Simulation summary

Q: What does revPBE give for a (100)-oriented surface of monoclinic GeSiN<sub>2</sub>O (space group P2<sub>1</sub>, No. 4) (thickness t = 19.3 Å)?
A: The calculated smallest direct gap is 3.126 eV.

Measurements on MgTa2O6 (P42/mnm) find an optical gap of 4.28 eV (at an unstated temperature, from the absorption edge in transmission, on a single crystal).
Q: What does HSE06@PBE give for a (001)-oriented surface of trirutile-type magnesium tantalate (thickness t = 4.6 Å)?
A: The calculated smallest direct gap is 3.647 eV.

Q: What does HSEsol give for the (100) surface of InGaS2 (space group Pmn21) (5.7 Å film)?
A: The calculated smallest direct gap is 1.518 eV.

Experimentally, MoWS2Se2 (alloy, P63/mmc) has an optical gap of 1.74 eV (nanostructure, UV-Vis absorbance).
Task: estimate the HSE06@PBE result for a two-dimensional structure of monoclinic MoWS<sub>2</sub>Se<sub>2</sub> (space group Pm, No. 6) (1 monolayer).
Answer: calculated smallest direct gap 2.133 eV

Task: estimate the HSE06@PBE result for orthorhombic SnHfO<sub>4</sub> (space group Cmmm, No. 65).
Answer: calculated smallest direct gap 4.161 eV

Q: What does rSCAN give for a (11-20)-oriented surface of hexagonal aluminum monoxycarbide (space group P-6m2, No. 187) (thickness t = 8.6 Å)?
A: The calculated smallest direct gap is 2.946 eV.

Task: estimate the HSE06@PBE result for a thin film exposing the (010) face of disilicon dinitride oxide (~8 Å thick, outermost N replaced by Sb).
Answer: calculated smallest direct gap 2.183 eV

As measured, GaTe (P63/mmc) has a smallest direct gap of 1.45 eV (film, optical transmission).
Task: estimate the PBEsol+D3(BJ) result for a two-dimensional structure of hexagonal gallium(II) telluride (3-layer slab).
Answer: calculated smallest direct gap 1.012 eV

As measured, bulk NaSbO3 (ilmenite, R-3) has a band gap of 3.6 eV.
Q: What does HSE06@PBE give for a (100)-oriented surface of perovskite sodium antimonate (thickness t = 8.2 Å)?
A: The calculated smallest direct gap is 2.594 eV.

Task: estimate the r²SCAN result for a (010)-oriented surface of monoclinic Sn<sub>2</sub>Pb<sub>3</sub>S<sub>5</sub> (space group C2/m, No. 12) (thickness t = 5.8 Å).
Answer: calculated smallest direct gap 1.863 eV

Q: What does PBE give for antifluorite rubidium selenide?
A: The calculated smallest direct gap is 2.072 eV.

Experimentally, bulk InGaO3 (β-Ga2O3 type, C2/m) has a band gap of 3.3 eV (approximate).
Q: What does PBE0@PBE give for the (0001) surface of InGaO3 (space group R-3) (9.5 Å film)?
A: The calculated smallest direct gap is 3.936 eV.

Task: estimate the HSE06@PBE result for rhombohedral NbTaLi<sub>2</sub>O<sub>6</sub> (space group R-3, No. 148).
Answer: calculated smallest direct gap 4.854 eV

Task: estimate the HSE06 result for trigonal MoSeTe (space group P3m1, No. 156).
Answer: calculated smallest direct gap 1.302 eV

Task: estimate the HSE06@PBE result for cubic hafnium orthosilicate (space group F-43m, No. 216).
Answer: calculated smallest direct gap 6.349 eV

Task: estimate the PBE result for a (100)-oriented surface of tetragonal GaLaBaO<sub>4</sub> (space group I4mm, No. 107) (thickness t = 9.9 Å).
Answer: calculated smallest direct gap 2.047 eV